First-principles data

| Crystal | Space group | System | Theory | Remark | Static dielectric constant | experiment |
|---|---|---|---|---|---|---|
| tetragonal PbTiO3 | P4mm | +1.6% uniaxial strain along [001] | DFT-PBE | - | 31 | unstrained PbTiO3 (tetragonal perovskite, P4mm): static permittivity 200 (298 K) |
| cubic perovskite AgMgF3 | Pm-3m, #221 | - | DFT-PBE | doubtful | 26 | - |
| HfSiO4 | I-4m2, #119 | - | DFT-PBEsol | - | 16 | HfSiO4 (amorphous): static permittivity 11 |
| Mg2ZnO3 | P-3m1, #164 | (11-20)-plane biaxial strain: +0.5% | DFT-PBEsol | - | 14 | - |
| Al2S3 | Cc, #9 | - | DFT-PBEsol | - | 9 | - |
| 8H-ZnS | P63mc, #186 | [0001] axis strained uniaxially by +1.5% | DFT (r2SCAN) | - | 9 | ZnS (sphalerite, F-43m): static permittivity 8.32 (single crystal, clamped (constant strain)) |
| Na2CaOF2 | P4/mmm | -0.5% biaxial strain in the (001) plane | DFT-PBEsol | - | 6 | - |
| tetragonal CsAuCl3 perovskite | I4/mmm, #139 | [001] axis strained uniaxially by +0.8% | DFT-PBEsol | doubtful | 18 | - |
| CaCd2P2 | P-3m1 | +1.6% uniaxial strain along [11-20], other dimensions held | DFT-PBEsol | doubtful | 23 | - |
| LiF2H | R-3m, #166 | (0001)-plane biaxial strain: -2% | DFT-PBE | - | 9 | - |
| GeO2 | P43212 | - | DFT-PBEsol | - | 6 | GeO2 (P42/mnm): static permittivity 14.5 (single crystal, in the basal plane, infrared reflectance) |
| In2O2ClBr | Pmm2, #25 | strained +2.25% in shear between [100] and [001] | PBE+D3(BJ) | - | 8 | - |
| YSc2InN4 | P2/m | +0.5% uniaxial strain along [001] | DFT-PBE | doubtful | 59 | - |
| InAlO3 | R3c, #161 | - | DFT-PBEsol | - | 13 | - |
| MgSc2GeO6 | P21/c, #14 | external pressure of 5 GPa | DFT-PBEsol | - | 20 | - |
| ScAlGa2N4 | R3m, #160 | (0001)-plane biaxial strain: -0.8% | DFT-PBE | - | 46 | - |
| K2AgI3 | P-3m1, #164 | - | DFT-PBEsol | - | 9 | - |
| wurtzite GaP | P63mc | +0.5% uniaxial strain along [11-20] | DFT-PBEsol | doubtful | 12 | unstrained GaP (zincblende, F-43m): static permittivity 11.1 (298 K) |
| YScInN3 | P3m1 | - | DFT-PBEsol | - | 45 | - |
| Sr3AsCl3 | Pm-3m, #221 | - | DFT-PBEsol | - | 10 | - |
| BTaO4 | I41/amd | - | r²SCAN+D3(BJ) | - | 14 | - |
| PbFCl-type ZrOS | - | - | DFT-PBE | doubtful | 23 | - |
| tetragonal ZrO2 | - | external pressure of 6 GPa | DFT-PBEsol | - | 37 | ZrO2 (tetragonal, P42/nmc) at ambient pressure: static permittivity 26 (ceramic, 298 K, at 100 kHz) |
| ScGaO3 | Cm, #8 | lattice fixed to that of ScAlO3 | DFT (r2SCAN) | - | 15 | - |
| GaAl2PAs2 | I-4m2 | +3% biaxial strain in the (001) plane | DFT-PBE | doubtful | 13 | - |
| rock-salt PbTe | - | - | DFT-PBEsol | doubtful | 192 | static permittivity 428 (298 K) |
| HfO2 | P42/nmc | +1% uniaxial strain along [001] | DFT-PBEsol | - | 71 | HfO2 (phase not stated): static permittivity 25 (gate dielectric) |
| wurtzite CdS | P63mc, #186 | (0001)-plane biaxial strain: -0.8% | DFT-PBE | doubtful | 10 | unstrained CdS (P63mc): static permittivity 9.3 |
| ordered MgS0.5Se0.5 | P-4m2, #115 | - | DFT-PBE | - | 7 | - |
| Au3NbSe4 | P-43m, #215 | - | PBE+D3(BJ)-ATM | doubtful | 10 | - |
| alpha-quartz SiO2 | P3221 | -1.2% biaxial strain in the (0001) plane | DFT-PBE | - | 5 | unstrained SiO2 (quartz, P3121): static permittivity 4.6 (at 1 kHz) |
| Na2O | Fm-3m | +1.6% biaxial strain in the (110) plane | DFT-PBEsol | - | 8 | unstrained Na2O (Fm-3m): static permittivity 15 (at 450 MHz) |